First-principles data

* C₂H₁₀As₂N₂O₄ in C2/c, No. 15, chlorine incorporated on the oxygen sublattice, 8f (0.2, 0.1, 0.2), at equilibrium with the competing phases the host would decompose into: r²SCAN+rVV10 with HSE06 band edges defect formation energy ΔH_D,q (q = +1, E_F = E_V) 0.10 eV, defect formation energy ΔH_D,q (q = 0, E_F = E_V) 2.15 eV, defect formation energy ΔH_D,q (q = -1, E_F = E_V) 4.28 eV
* KBaFeO₃(021) surface in Cmce, No. 64, Ba-terminated, with O beneath, from the bulk band edges: hybrid DFT (HSE06) ionization energy 4.08 eV
* Mg₃ReH₇(112̄0) surface in P6₃/mmc, No. 194, terminated by half a layer of H, with Mg₃ReH₃ beneath: DFT (r2SCAN) E_surf 0.60 J/m²
* V0.5Nb1.5B3 in Cmcm, random alloy: DFT (r2SCAN) heat of formation -0.79 eV/atom
* Mg2CdZnS4 in I-42m, S vacancy, in the growth that favours it most: r²SCAN with HSE06 band edges defect formation energy ΔH_D,q (q = +2, E_F = E_V) -1.32 eV, defect formation energy ΔH_D,q (q = +1, E_F = E_V) 0.64 eV, defect formation energy ΔH_D,q (q = 0, E_F = E_V) 2.23 eV, defect formation energy ΔH_D,q (q = -1, E_F = E_V) 5.82 eV, defect formation energy ΔH_D,q (q = -2, E_F = E_V) 9.61 eV
* Ga₃AlN₄ in Cm, No. 8, nitrogen-on-gallium antisite defect, Wyckoff site 2a, x = 0, y = 0, z = 0: hybrid DFT (HSE06) ε(2+/+) − E_v 0.73 eV, E_c − ε(2+/+) 3.00 eV, ε(+/0) − E_v 1.85 eV, E_c − ε(+/0) 1.88 eV, ε(0/-) − E_v 2.63 eV, E_c − ε(0/-) 1.10 eV
* Cu₂HgSnS₄ in I4̄2m, No. 121: DFT (r2SCAN) theoretical energy band gap 0.00 eV; vs measured: band gap = 0.9 eV (powder, diffuse reflectance)
* type-I clathrate silicon(110) surface, terminated by half a layer of Si, with Si and 2 Si beneath, from the bulk band edges: hybrid DFT (HSE06) electron affinity 3.97 eV; vs measured: Si (Fd-3m): electron affinity = 4.05 eV (bulk)
* Ti3SnC in Cmcm, (001) surface, ending in TiSn over Ti: DFT (r2SCAN) work function Φ 4.12 eV
* CaZn₂P₂(101̄1) surface in P3̄m1, No. 164, Zn-terminated, with P beneath: DFT (r2SCAN) direction-averaged surface stress (tensile positive) 0.5 N/m
* Nb₂RuPdSn₂(001) surface in I4̄2d, No. 122, Nb₂Sn₂-terminated, with RuPd beneath, from the bulk band edges: DFT (r2SCAN) ionization energy 4.68 eV
* NiAs-type scandium monotelluride(0001) surface, terminated by half a layer of Te, with Sc beneath: r²SCAN+rVV10 outward shift δz of outer Te atoms with respect to mid-slab -0.06 Å
* VIr₃ in Pm3̄m, No. 221, neutral vanadium vacancy, vanadium chemical potential at its upper limit: DFT (r2SCAN) E_form 3.51 eV
* Zr3Cu4Si6 in I4/mmm, (001) surface, ending in half a plane of Si over Zr: DFT (r2SCAN) work function Φ 4.68 eV
* MgCd₃O₄ in Pmmm, No. 47, fluorine incorporated on the oxygen sublattice, Wyckoff site 1e at 0, 0.5, 0, growth conditions giving the lowest defect formation energy: r²SCAN with HSE06 band edges (remark: further charges may be stable; Its formation energy is below zero at every Fermi level, so either the crystal takes up this defect in bulk, or a competing phase that would limit it isn't listed) defect formation energy ΔH_D,q (q = +1, E_F = E_V) -1.56 eV, defect formation energy ΔH_D,q (q = 0, E_F = E_V) -0.28 eV
* Ca₄P₆O₁₉ in P1̄, No. 2, calcium self-interstitial: r²SCAN with HSE06 band edges (remark: further charges may be stable) ε(2+/0) − E_v 4.43 eV, E_c − ε(2+/0) 3.01 eV
* Tl2Cr2O7 in P-1, Tl migration by the vacancy mechanism, charge: 1, path: the easiest: HSE06 on a learned potential's paths migration barrier 0.48 eV
* 2H-copper scandium oxide in P6₃/mmc, No. 194, scandium self-interstitial, defect formation energy minimized over growth conditions: r²SCAN with HSE06 band edges (remark: further charges may be stable) defect formation energy ΔH_D,q (q = +3, E_F = E_V) 1.84 eV, defect formation energy ΔH_D,q (q = +2, E_F = E_V) 3.77 eV, defect formation energy ΔH_D,q (q = +1, E_F = E_V) 5.76 eV, defect formation energy ΔH_D,q (q = 0, E_F = E_V) 8.22 eV, defect formation energy ΔH_D,q (q = -1, E_F = E_V) 10.62 eV, defect formation energy ΔH_D,q (q = -2, E_F = E_V) 13.57 eV
* rutile niobium dioxide(001) surface, NbO₂-terminated, with NbO₂ beneath: DFT (r2SCAN) direction-averaged surface stress (tensile positive) 2.1 N/m
* Y₃InO₆ in R3̄, No. 148, hydrogen at an interstitial site, defect formation energy minimized over growth conditions: r²SCAN with HSE06 band edges defect formation energy with E_F halfway between the VBM and CBM 0.89 eV
* B2 NiGa(100) surface in Pm3̄m, No. 221, terminated by half a layer of Ni, with Ga beneath: DFT (r2SCAN) E_surf 1.88 J/m²
* Na₂UO₂(P₂O₇) in Pna2₁, No. 33, oxygen vacancy, Wyckoff site 4a, x = 0.22, y = 0.53, z = 0.25: r²SCAN with HSE06 band edges (remark: further charges may be stable) zero-phonon line for hole capture in charge state 0 2.95 eV, Franck–Condon shift for hole capture at charge 0 0.56 eV, mean energy of the phonons coupled to hole capture by a centre of charge 0 101 meV, classical barrier for nonradiative hole capture in charge state 0 2.51 eV, luminescence band maximum for radiative capture of a hole by the defect with charge 0 2.38 eV, emission linewidth at 300 K for hole capture by the 0 charge state 0.57 eV
* La2Ag2O2TeSe in P4mm, N on O's site: r²SCAN with HSE06 band edges ε(0/-) − E_v 0.03 eV, E_c − ε(0/-) 2.02 eV
* Bi₃ScO₆ in R3̄, No. 148, bismuth self-interstitial: DD-RSH-CAM (remark: further charges may be stable) ε(3+/+) − E_v 2.08 eV, E_c − ε(3+/+) 1.98 eV, ε(+/-) − E_v 2.79 eV, E_c − ε(+/-) 1.27 eV